Calculated properties

HSE12 predicts that Mn3PdPt2 [P3m1, No. 156] (remark: not the ground state) has a calculated band gap of 0.00 eV.
DFT-LDA gives ZrCu2Sn [P63/mmc] a calculated band gap of 0.00 eV.
rev-vdW-DF2 gives Ir3Ca2As4 [P4mm, No. 99] a calculated band gap of 0.00 eV.
DD-r2SCANH gives Ag2PbC2O6 [P-3, No. 147] a calculated band gap of 5.34 eV.
r2SCAN+D3(BJ)-ATM predicts that C4H3N3 [Pc, No. 7] (uniaxial strain ε = +3% along [001]) has a calculated band gap of 4.56 eV.
HISS predicts that PbCaBa [P4/nmm, No. 129] has a calculated band gap of 0.70 eV.
HISS gives Ti7Sn [I4/mmm] a calculated band gap of 0.00 eV.
DFT-LDA predicts that tetragonal MoGe2 (uniaxial strain ε = +0.8% along [110]) has a calculated band gap of 0.00 eV. Experiment gives unstrained MoGe2 (phase not stated) a band gap of 0 eV (metallic, no gap).
MGGAC predicts that YVO4 [I41/amd] has a calculated band gap of 3.53 eV. In experiments on it, the band gap is 3.8 eV (zircon, single crystal, optical absorption and reflectance).
CAM-B3LYP gives BiRbCs2F6 [Fm-3m, No. 225] a calculated band gap of 9.09 eV.
r²SCAN gives Al8C2S7O [Cm, No. 8] a calculated band gap of 2.55 eV.
GGA-PBEsol gives RhCoNaF6 [P312, No. 149] a calculated band gap of 0.51 eV.
MS2 predicts that AlGa7Se5S3 [P3m1, No. 156] (+2.25% shear, axes [1-100] and [11-20]) has a calculated band gap of 1.57 eV.
HSE predicts that CoGd6Te2 [P-62m, No. 189] (uniaxial strain ε = -3% along [0001]) (remark: doubtful) has a calculated band gap of 0.00 eV.
mBEEF gives Cd4PbSSe4 [R3m, No. 160] a calculated band gap of 0.21 eV.
r²SCAN predicts that tetragonal WCoSr2O6 has a calculated band gap of 0.26 eV.